Simulation summary

PET-OMAD-S (machine-learned potential) run on HfSiO4 (space group I41/amd) finished: shear modulus (Hill average) = 107.6 GPa, Young's modulus (Hill average) = 278.0 GPa, elastic constant C11 = 418.2 GPa, elastic constant C12 = 63.46 GPa, elastic constant C13 = 147.3 GPa, elastic constant C33 = 471.8 GPa; vs measured: Young's modulus 297 GPa (powder, nanoindentation)
MACE-MPA-0 (machine-learned potential) run on NaLiAg2HfS4 (space group P-42m) finished: shear modulus (Hill average) = 15.49 GPa, Young's modulus (Hill average) = 39.43 GPa, highest zone-centre vibration of the computed cell = 382.4 cm⁻¹, energy of mixing from NaAg3HfS4 and NaLi3HfS4 in the P-43m structure = -5.932 meV/atom, Poisson's ratio (Hill average) = 0.272, longitudinal speed of sound in a polycrystal = 3.527 km/s
SevenNet-0 (machine-learned potential) run on VFe3 (space group Pm-3m) finished: shear modulus (Hill average) = 54.04 GPa, Young's modulus (Hill average) = 146.0 GPa, elastic constant C11 = 184.4 GPa, elastic constant C12 = 152.6 GPa, elastic constant C44 = 114.8 GPa, Poisson's ratio (Hill average) = 0.351
DFT (PBEsol) run on MgHgGe2As3P (space group P1) finished: shear modulus (Hill average) = 28.00 GPa, Young's modulus (Hill average) = 72.90 GPa, Poisson's ratio (Hill average) = 0.302, longitudinal speed of sound in a polycrystal = 4.272 km/s, transverse speed of sound in a polycrystal = 2.276 km/s
PET-OMAD-S (machine-learned potential) run on CsAgTe (space group P4/nmm) finished: shear modulus (Hill average) = 9.25 GPa, Young's modulus (Hill average) = 23.91 GPa, elastic constant C11 = 40.32 GPa, elastic constant C12 = 8.71 GPa, elastic constant C13 = 12.48 GPa, elastic constant C33 = 26.22 GPa
PET-MAD-S 1.6 (machine-learned potential) run on CdPb3SSeTe2 (space group Cm) finished: shear modulus (Hill average) = 14.86 GPa, Young's modulus (Hill average) = 38.15 GPa, Poisson's ratio (Hill average) = 0.284, longitudinal speed of sound in a polycrystal = 2.628 km/s, transverse speed of sound in a polycrystal = 1.444 km/s, elastic Debye temperature = 150.9 K
PET-OMAD-S (machine-learned potential) run on Mg2NiCu (space group Fm-3m) finished: shear modulus (Hill average) = 33.51 GPa, Young's modulus (Hill average) = 88.60 GPa, elastic constant C11 = 97.40 GPa, elastic constant C12 = 75.78 GPa, elastic constant C44 = 68.12 GPa, Poisson's ratio (Hill average) = 0.322
SevenNet-0+D3(BJ) (machine-learned potential) run on InGa4P3As2 (space group R3m) finished: shear modulus (Hill average) = 25.54 GPa, Young's modulus (Hill average) = 68.33 GPa, elastic constant C11 = 105.2 GPa, elastic constant C12 = 52.09 GPa, elastic constant C13 = 49.09 GPa, elastic constant C33 = 121.2 GPa
MACE-MPA-0 (machine-learned potential) run on Rb4ZnP2 (space group R-3m) finished: shear modulus (Hill average) = 6.38 GPa, Young's modulus (Hill average) = 16.81 GPa, elastic constant C11 = 25.58 GPa, elastic constant C12 = 10.73 GPa, elastic constant C13 = 7.46 GPa, elastic constant C33 = 36.63 GPa
EAM (force field) run on AgZr2Al (space group P4/mmm) finished: shear modulus (Hill average) = 20.66 GPa, Young's modulus (Hill average) = 57.89 GPa, elastic constant C11 = 152.9 GPa, elastic constant C12 = 66.63 GPa, elastic constant C13 = 87.98 GPa, elastic constant C33 = 101.2 GPa
SevenNet-l3i5 (machine-learned potential) run on Sr4PbO5 (space group I4) finished: shear modulus (Hill average) = 44.61 GPa, Young's modulus (Hill average) = 111.9 GPa, elastic constant C11 = 141.6 GPa, elastic constant C12 = 49.23 GPa, elastic constant C13 = 41.48 GPa, elastic constant C33 = 134.8 GPa
PET-OMAD-S (machine-learned potential) run on BaCaC4N4S4 (space group C2) finished: shear modulus (Hill average) = 8.73 GPa, Young's modulus (Hill average) = 23.23 GPa, Poisson's ratio (Hill average) = 0.330, longitudinal speed of sound in a polycrystal = 3.677 km/s, transverse speed of sound in a polycrystal = 1.851 km/s, elastic Debye temperature = 231.3 K
DFT (PBEsol) run on BaSr2Ca3Si2Cl4 (space group C2) (remark: doubtful: it relaxed to a cell whose proportions differ from the given one's by over 8%) finished: shear modulus (Hill average) = 15.88 GPa, Young's modulus (Hill average) = 39.58 GPa, highest zone-centre vibration of the computed cell = 281.1 cm⁻¹, energy of mixing from Ba2SrSiCl2 and SrCa2SiCl2 in the Immm structure = 9.035 meV/atom, Poisson's ratio (Hill average) = 0.246, longitudinal speed of sound in a polycrystal = 3.925 km/s
SevenNet-0 (machine-learned potential) run on Ga4AlP2Sb3 (space group R3m) finished: shear modulus (Hill average) = 17.01 GPa, Young's modulus (Hill average) = 45.66 GPa, elastic constant C11 = 71.06 GPa, elastic constant C12 = 34.62 GPa, elastic constant C13 = 33.21 GPa, elastic constant C33 = 92.55 GPa
DFT (PBEsol) run on In3GaAsBi3 (space group R3m) finished: shear modulus (Hill average) = 15.33 GPa, Young's modulus (Hill average) = 40.82 GPa, elastic constant C11 = 61.96 GPa, elastic constant C12 = 32.30 GPa, elastic constant C13 = 26.23 GPa, elastic constant C33 = 69.72 GPa
PET-OMat-S (machine-learned potential) run on MgHfAgZn (space group F-43m) finished: shear modulus (Hill average) = 39.29 GPa, Young's modulus (Hill average) = 102.7 GPa, elastic constant C11 = 118.5 GPa, elastic constant C12 = 74.25 GPa, elastic constant C44 = 57.69 GPa, Poisson's ratio (Hill average) = 0.308